Computed values

ZnAl2P2I2 [Fmm2], sheet, 1 layer by PBE+D3(BJ) => energy of cleavage 0.3 J/m²
Hg2ZnSTe2 [#44], Te_S^0 defect, simulation box of 30 atoms by PBEsol => average outward relaxation of the first-neighbor shell around the defect 0.229 Å, largest host-atom relaxation distance 0.308 Å
HfZrCN [#160], P_C defect, 1 out of 7 by PBE => mean density of states in a window of roughly ±0.4 eV centred on EF 0.246 states/eV per atom
Ge5Si7 [#1] by PBEsol => lattice parameter a 3.915 Å, unit cell dimension b 6.785 Å, c-axis length 10.35 Å
Sn2GeN4 [#11] by PBEsol => average distance between Sn and its 4 nearest neighbours 2.027 Å
rock-salt calcium sulfide [#225], (001) facet, 14.1 Å slab by PET-MAD-S 1.6+D3(BJ) (machine-learned potential) => surface energy σ 0.7 J/m²
titanium dioxide [#62], (010) facet, 3.7 Å slab by HSE06 => computed Eg 5.2 eV; vs lab value: bulk TiO2 (phase not stated): band gap 3.3 eV
PbSiGe2 [P1], neutral H interstitial, 32-atom cell, from the pure elements by PET-OMAD-S (machine-learned potential) => defect formation energy 0.8 eV
C38-type manganese aluminum germanide by LDA => mean density of states in a window of roughly ±0.2 eV centred on EF 0.635 states/eV per atom, spin polarization ratio near the Fermi energy -62.63 %, largest atomic spin magnetic moment 1.627 μ_B; vs lab value: ordered moment 1.4 μB (powder, for Mn, neutron diffraction)
Ir2PtCuAl4 [Pm], neutral Cu-on-Pt antisite, 32-atom cell by PBE => average outward relaxation of the first-neighbor shell around the defect -0.027 Å, largest host-atom relaxation distance 0.080 Å
tribarium silicate [#140] by HSE06@PBE => computed Eg 5.2 eV
Ga2Al3As5 [#160] by PBEsol => orientationally averaged effective hole mass (harmonic average) 0.136 m_e
tantalum [#229] by rev-vdW-DF2 => average volume per atom 18 Å³/atom; vs lab value: volume 18.01 Å³/atom (diffraction)
wurtzite aluminum phosphide [#186], F_i^0 defect, simulation box of 36 atoms by r2SCAN => largest host-atom relaxation distance 0.260 Å
CeNi2As2 [I4/mmm], (100) surface, 8.0 Å film by PBEsol => workfunction 4.2 eV
InGaNSb [R3m], (11-20) surface, 5.8 Å film by PBE => computed Eg 0.0 eV
Zr2CS MAX phase [P63/mmc], neutral C vacancy, 32-atom cell by r2SCAN (remark: doubtful) => mean density of states in a window of roughly ±0.4 eV centred on EF 0.338 states/eV per atom
tetragonal barium peroxide [#139] by HSE06@PBE => computed lowest direct bandgap 3.976 eV
Fe9Co7 [#221], Zn_Co defect (site 3 of 3), 1 out of 14 by MACE-MPA-0 (machine-learned potential) => energy of substitution 0.7 eV
Al2Pd3 [I4/mmm] by MEAM (force field) (remark: doubtful: it relaxed to a cell whose proportions differ from the given one's by over 8%) => average volume per atom 13 Å³/atom
HfWVC3 [#156], (11-20) facet, 9.4 Å slab by PBEsol (remark: doubtful: it includes the strain energy of another functional's geometry) => surface energy σ 3.2 J/m²
RbKSn2O3 [R-3m], neutral K-on-Rb antisite, under +1% of biaxial strain in the (0001) plane (on the ordered crystal's own axes), 28-atom cell, from the pure elements by PBEsol => defect formation energy 0.0 eV
yttrium niobate [#4] by PBE => orientationally averaged effective hole mass (harmonic average) 1.984 m_e
SnGe3Se2Te2 [#6], O_i^0 defect, simulation box of 32 atoms by rVV10 => largest host-atom relaxation distance 0.997 Å